DFT results

Ti₂WGe₂ [Immm, no. 71] | r²SCAN | D_calc 8.72 g/cc | signed distance to the hull of all other phases (positive above) 242 meV/atom | cohesive energy of the solid 5.30 eV atom⁻¹ | DOS at E_F 0.33 per eV per atom
Hf₃Ni₂Ge₃ [Cmcm, no. 63] | r²SCAN+rVV10 | mean atomic volume 15.7 Å3/atom
defect stannite cadmium indium telluride | HSE06 | calculated band gap E_g 1.35 eV [expt.: CdIn2Te4 (I-4): band gap = 1.2 eV (295 K, photocurrent spectroscopy)]
NbPO5 [Pc], no spin | r²SCAN | D_calc 3.41 g/cc | cohesive energy of the solid 6.09 eV atom⁻¹
MgSnO3 [R3c] | a calculation of effective masses (r²SCAN on HSE06's structure, without spin-orbit coupling) | smallest principal effective mass of holes 2.87 m0 | effective hole mass m_h* along the direction of largest mass 3.01 m0 | vertical energy spacing from the valence band edge to the next band below 0.20 eV | smallest r²SCAN direct gap between the first and second conduction bands near the band edge 3.91 eV | smallest energy separation to the next band among states near the valence band maximum 0.00 eV
Rb₄BaAs₂Se [I4/mcm, no. 140] | r²SCAN+rVV10 | vertical energy spacing from the valence band edge to the next band below 0.01 eV | minimum energy separation to the next conduction band for states near the CBM 0.80 eV | smallest energy separation to the next band among states near the valence band maximum 0.00 eV | heavier-carrier mean m* 0.61 m0 | contrast between the preferred directions of electrons and holes 43.6
Pd₄Ga₃Si [R3, no. 146] | r²SCAN+rVV10 | D_calc 9.55 g/cc | signed distance to the hull of all other phases (positive above) 6 meV/atom | cohesive energy of the solid 4.58 eV atom⁻¹ | DOS at E_F 0.19 per eV per atom
BaSn₂S₅ [Pccn, no. 56] | r²SCAN+rVV10 with independent particles and HSE06's gap | ε_∞ (IPA) 6.30 | polarization anisotropy of the absorption onset 0.19 eV | theoretical maximum solar cell efficiency for a film 500 nm thick 8.1 % | linear absorption coefficient at a wavelength of 589 nm 0.00 per μm
SrBi5 [P4/mmm] | r²SCAN | net magnetization 0.00 μ_B/atom
RaAg₂ [Fd3̄m, no. 227] | PBEsol with the coupling to phonons | Sommerfeld coefficient 2.74 mJ/(mol K²)
K₄BeSb₂ [R3̄m, no. 166], element: K | PBEsol, harmonic | lowest optical phonon frequency at Γ (PBEsol, negative if imaginary) 28 cm^-1 | PBEsol maximum zone-center phonon frequency without the nonanalytic term 711 cm^-1 | lowest cell-doubling zone-boundary phonon frequency from PBEsol (imaginary frequencies given as negative) 13 cm^-1 | most negative phonon frequency (PBEsol, 0 if no imaginary modes) 0 cm^-1 | maximum phonon frequency (PBEsol) 721 cm^-1 | centroid of the PBEsol phonon density of states 130 cm^-1
BaSrTi2O6 [Fm-3m] | r²SCAN with independent particles and HSE06's gap | ε_∞ (IPA) 5.14 | Abbe no. 17.0 | polarization anisotropy of the absorption onset 0.00 eV | linear absorption coefficient at a wavelength of 589 nm 0.00 per μm [expt.: Ba0.5Sr0.5TiO3 (alloy, Pm-3m): electronic permittivity = 5.37 (298 K, square of refractive index, film deposited at 0% OMR, refractive index squared)]